Calculated properties

crystal & symmetry & theory & result & experiment \\
\hline
NiPoI6 & R3 & r²SCAN+rVV10 & largest atomic moment 1.44 μB; magnetisation 0.00 T; lead of parallel spins over the best other order -1 meV per magnetic atom & - \\
orthorhombic Ti3MnPt2Si3 & Amm2, orthorhombic & DFT (r2SCAN) & largest atomic moment 2.65 μB; magnetisation 0.13 T; size of the spin polarisation at Fermi level 17 %; lead of parallel spins over the best other order 11 meV per magnetic atom & - \\
tetragonal calcium copper oxychloride (Ca2CuO2Cl2) & I4/mmm, tetragonal & DFT (r2SCAN) & largest atomic moment 0.50 μB; magnetisation 0.00 T; lead of parallel spins over the best other order -84 meV per magnetic atom & ordered moment 0.25 μB (for Cu, neutron diffraction) \\
cubic Gd2MnTe4 & Fd-3m, cubic & DFT (r2SCAN) & largest atomic moment 7.07 μB; magnetisation 0.90 T; lead of parallel spins over the best other order 8 meV per magnetic atom & - \\
hexagonal CsGdS2 & P63/mmc, hexagonal & DFT (PBE) & largest atomic moment 6.89 μB; magnetisation 0.00 T; lead of parallel spins over the best other order -4 meV per magnetic atom & - \\
orthorhombic cobalt trifluoride (CoF3) & Ibam, orthorhombic & r²SCANh & largest atomic moment 3.11 μB; magnetisation 0.00 T; lead of parallel spins over the best other order -189 meV per magnetic atom & CoF3 (rhombohedral VF3 type, R-3c): ordered moment 4.4 μB (for Co, neutron diffraction) \\
monoclinic La2CoCrO6 & P21/c, monoclinic & DFT (r2SCAN) & largest atomic moment 2.34 μB; magnetisation 0.31 T; lead of parallel spins over the best other order 26 meV per magnetic atom & - \\
orthorhombic Li2EuYbSb2 & Pmn21, orthorhombic & DFT (r2SCAN) & largest atomic moment 6.90 μB; magnetisation 0.55 T; size of the spin polarisation at Fermi level 95 %; lead of parallel spins over the best other order 6 meV per magnetic atom & - \\
orthorhombic NbCoH3 & Cmcm, orthorhombic & DFT (r2SCAN) & largest atomic moment 0.76 μB; magnetisation 0.00 T; size of the spin polarisation at Fermi level 0.0 %; lead of parallel spins over the best other order -22 meV per magnetic atom & - \\
orthorhombic EuRhIn & Pnma, orthorhombic & DFT (r2SCAN) & largest atomic moment 6.76 μB; magnetisation 1.20 T; size of the spin polarisation at Fermi level 43 %; lead of parallel spins over the best other order 8 meV per magnetic atom & saturation moment per atom 2.233 μB (4 K, magnetisation at 5.5 T) \\
cubic Ti2NbMo & F-43m, cubic & DFT (PBE) & largest atomic moment 0.43 μB; magnetisation 0.17 T; size of the spin polarisation at Fermi level 5 %; lead of parallel spins over the best other order 2 meV per magnetic atom & - \\
triclinic Na3CoO3 & P-1, triclinic & DFT (PBE) & largest atomic moment 2.54 μB; magnetisation 0.00 T; lead of parallel spins over the best other order -10 meV per magnetic atom & - \\